{"compound": "Se4Sn3Sr", "space_group": "Pm, No. 6", "method": "r2SCAN+rVV10", "volume [Å^3/atom]": 28}
{"compound": "CoNbO4", "space_group": "C2/m, No. 12", "system": "element: Nb", "method": "r²SCAN", "average screening-induced shift of the niobium 3d5/2 level [eV]": 1.52}
{"compound": "(001)-oriented CuO3Si surface", "space_group": "Pmma, No. 51", "method": "r²SCAN", "E_vac − E_VBM [eV]": 6.9}
{"compound": "Ag2CdGeTe4", "space_group": "I-4, No. 82", "method": "HSE06+D3", "magnetization M [μB/atom]": 0.0}
{"compound": "AlAsO4", "space_group": "Pbcn", "lab value": "AlAsO4 (alarsite, P3121): density = 3.32 g/cm³", "method": "r²SCAN", "crystallographic density D_x [g cm⁻³]": 5.30, "energy above the convex hull of competing phases [meV/atom]": 145, "E_coh per atom [eV atom⁻¹]": 5.00}
{"compound": "Nb3SSe3", "space_group": "P63/m, No. 176", "method": "r²SCAN", "crystal elongation from the Wulff construction": 1.12, "flatness of the equilibrium crystal habit": 1, "area fraction of the dominant facet family in the Wulff shape [%]": 58, "area-averaged γ of the equilibrium crystal shape (ECS) [J/m²]": 0.71, "formation energy of a 5-nanometer particle [eV atom⁻¹]": -0.990, "Wulff crystal sphericity": 0.94}
{"compound": "clinopyroxene O3SiZn", "space_group": "C2/c, No. 15", "lab value": "bulk modulus = 73.9 GPa (single crystal, single-crystal X-ray P-V data to 1.92 GPa)", "method": "r2SCAN+rVV10", "bulk modulus [GPa]": 98}
{"compound": "Cd3OTi3", "space_group": "Fd-3m, No. 227", "method": "GGA-PBEsol", "formation energy per atom [eV atom⁻¹]": -0.7}
{"compound": "Mg2PtSn", "space_group": "P63/mmc, No. 194", "method": "r²SCAN", "formation energy per atom [eV atom⁻¹]": -0.6}
{"compound": "Tl2SeO4", "space_group": "Pnma", "system": "gap: G0W0, wavelength: 589, thickness: 500", "lab value": "refractive index = 1.964 (at 589 nm, greatest principal value)", "method": "r2SCAN+rVV10 with independent particles and G0W0's gap, at long wavelengths", "n(0) (IPA)": 1.94, "zero-frequency birefringence at the independent-particle level": 0.031}
{"compound": "MoO4Zn", "space_group": "P-1, No. 2", "system": "nickel in an interstitial position", "method": "r2SCAN, against HSE06's band edges", "donor level below the CBM [eV]": 1.16, "ionization energy of the deepest defect level, measured from the nearer band edge [eV]": 2.50}
{"compound": "DyO4Pa", "space_group": "I41/amd, No. 141", "method": "HSE", "remark": "4f levels left out", "calculated E_gap [eV]": 4.5}
{"compound": "cubic O7V2Zr", "space_group": "Pa-3, No. 205", "method": "G0W0@r2SCAN (with r2SCAN's spin-orbit coupling added)", "calculated lowest direct energy gap at the G0W0 level including spin–orbit interaction [eV]": 4.68, "calculated direct QP gap minus fundamental QP gap (G_0W_0, SOC included) [eV]": 0.03}
{"compound": "Sc6O5", "space_group": "C2/m", "method": "r2SCAN+rVV10", "magnetization M [μB/atom]": 0.0}
{"compound": "Hf2La2O7", "space_group": "P21, No. 4", "method": "HSE", "magnetization M [μB/atom]": 0.0}
{"compound": "Sc4Te3Se", "space_group": "Cmmm", "method": "r2SCAN+rVV10", "crystallographic density D_x [g cm⁻³]": 5.56, "energy above the convex hull of competing phases [meV/atom]": 73, "E_coh per atom [eV atom⁻¹]": 4.81, "total density of states (TDOS) at E_F [per eV per atom]": 0.61}
{"compound": "In7AlSb24S48", "space_group": "Cm", "method": "HSE06+D3", "calculated E_gap [eV]": 2.0}
{"compound": "AlPt2Y", "space_group": "P63/mmc, No. 194", "system": "neutral yttrium vacancy, Y-rich regime", "method": "r²SCAN", "energy of formation [eV]": 4.9}
{"compound": "(01-1)-oriented NaTe10Ti5 surface", "space_group": "P-1, No. 2", "method": "r2SCAN+rVV10", "γ_surf [J/m²]": 0.2}
{"compound": "Ca3NCl3", "space_group": "I4132", "system": "(310) surface", "method": "r²SCAN", "γ_surf [J/m²]": 0.4}
{"compound": "InV2O6", "space_group": "C2/m", "system": "(10-1) surface", "method": "r²SCAN", "H adsorption energy at an anion site [eV]": -0.69}
{"compound": "(10-10)-oriented WZ InP surface", "lab value": "InP (F-43m): ionisation energy = 5.7 eV (photoemission threshold), electron affinity = 4.4 eV (300 K)", "method": "HSE06, as a correction to r2SCAN+rVV10", "IP (HSE06) [eV]": 5.54, "electron affinity χ calculated with HSE06 [eV]": 4.05}
{"compound": "BaLa2O5Zn", "space_group": "I4/mcm, No. 140", "lab value": "optical gap = 4.7 eV (roughly, from a Tauc plot for an indirect gap, at an unstated temperature, by diffuse reflectance, on a powder)", "method": "r2SCAN+rVV10", "calculated E_gap [eV]": 3.5}
{"compound": "shimazakiite-4O (B2Ca2O5)", "method": "a learned potential, on slabs that it relaxed and DFT didn't", "Wulff-averaged surface energy from slabs optimized by a machine learning interatomic potential without DFT relaxation [J/m²]": 1.05, "area fraction of the dominant facet family in the Wulff shape (MLIP-relaxed slabs, no DFT relaxation) [%]": 17, "equilibrium crystal shape (ECS) flatness (slabs relaxed by ML potential, not DFT)": 1.69, "elongation of the Wulff construction from slabs optimized with a machine learning interatomic potential but not with DFT": 1.269, "equilibrium morphology sphericity (slabs optimised by ML potential, not by DFT)": 0.88}
{"compound": "Al2As3In", "space_group": "Cc, No. 9", "system": "carbon on the arsenic site", "method": "a hydrogen-like model (on r2SCAN+rVV10's band mass)", "remark": "a hydrogen-like estimate", "energy depth of the deepest C-related level [eV]": 0.04, "carbon acceptor ionization energy [eV]": 0.04}
{"compound": "Ca2O4Sn", "space_group": "Pbam, No. 55", "method": "r2SCANh", "formation energy per atom [eV atom⁻¹]": -2.7}
{"compound": "(114)-oriented Cu4Sc3Si4 surface", "space_group": "Immm, No. 71", "method": "r²SCAN", "work function Φ [eV]": 4.2}
{"compound": "BiF5", "space_group": "I4/m, No. 87", "lab value": "density = 5.55 g/cm³ (298 K)", "method": "r2SCAN+rVV10", "crystallographic density D_x [g cm⁻³]": 5.98, "energy above the convex hull of competing phases [meV/atom]": -116, "E_coh per atom [eV atom⁻¹]": 3.10}
{"compound": "(10-10)-oriented Co2Ga2Ge surface", "space_group": "P-3m1, No. 164", "system": "non-spin-polarized", "method": "r²SCAN", "work function Φ [eV]": 4.7}
{"compound": "(100)-oriented Sb3Se6Sm surface", "space_group": "P21/m, No. 11", "method": "r2SCAN+rVV10", "γ_surf [J/m²]": 0.3}
{"compound": "(111)-oriented In3La surface", "space_group": "Pm-3m, No. 221", "method": "RPBE", "RPBE ΔE_ads(*H) [eV]": 0.09}
{"compound": "FeNbSe3", "space_group": "P-31c, No. 163", "method": "r2SCAN+rVV10", "crystallographic density D_x [g cm⁻³]": 6.33, "energy above the convex hull of competing phases [meV/atom]": 114, "E_coh per atom [eV atom⁻¹]": 4.61, "total density of states (TDOS) at E_F [per eV per atom]": 0.49}